{"compound": "MgGa2GeP4", "space_group": "Pc", "method": "r2SCAN", "mass density [g/cm^3]": 3.53, "formation energy with respect to competing phases [meV/atom]": 29, "cohesive energy of the solid [eV atom⁻¹]": 3.54}
{"compound": "trigonal AlSi₃C₃N", "space_group": "No. 156", "method": "r2SCAN", "B0 [GPa]": 222}
{"compound": "cubic Ni₄Al₃Ge", "space_group": "No. 229", "method": "r2SCAN", "B0 [GPa]": 180}
{"compound": "hexagonal RuAl₂", "space_group": "No. 180", "method": "HSE06", "computed minimum direct band gap [eV]": 1.37, "computed fundamental gap including spin–orbit effects [eV]": 0.62, "observed": "RuAl2 (Fddd): band gap 0.3 eV (polycrystal, 95% dense, Arrhenius fit of resistivity above 500 K)"}
{"compound": "tetragonal Na₄O(OH)₂", "space_group": "No. 139", "method": "HSE06", "computed minimum direct band gap [eV]": 3.50}
{"compound": "orthorhombic BiO₂", "space_group": "No. 33", "method": "r2SCAN", "enthalpy of formation [eV atom⁻¹]": -1.10}
{"compound": "tetragonal NiIr₃", "space_group": "No. 139", "method": "r2SCAN", "shear modulus [GPa]": 176, "Young's modulus E [GPa]": 448}
{"compound": "tetragonal Ba₂Pd₃PtTl₂In₂", "space_group": "No. 115", "method": "r2SCAN", "mass density [g/cm^3]": 9.35, "formation energy with respect to competing phases [meV/atom]": 28, "cohesive energy of the solid [eV atom⁻¹]": 3.71, "density of states at the Fermi energy [per eV per atom]": 0.56}
{"compound": "monoclinic SnIrBr₅", "space_group": "No. 12", "system": "(021) facet", "method": "r2SCAN", "ionization potential (IP) [eV]": 5.90}
{"compound": "orthorhombic CsSrMnCrN₄", "space_group": "No. 57", "method": "PBEsol", "mass density [g/cm^3]": 4.92, "formation energy with respect to competing phases [meV/atom]": -1, "density of states at the Fermi energy [per eV per atom]": 0.18}
{"compound": "trigonal Li₂MgSn₆B₁₆N₁₆Se₁₄", "space_group": "No. 143", "method": "r2SCAN+rVV10", "mass density [g/cm^3]": 4.23, "formation energy with respect to competing phases [meV/atom]": 30, "cohesive energy of the solid [eV atom⁻¹]": 5.46}
{"compound": "Pt5Zn2AlSi7", "space_group": "R3m", "method": "r2SCAN", "B0 [GPa]": 156}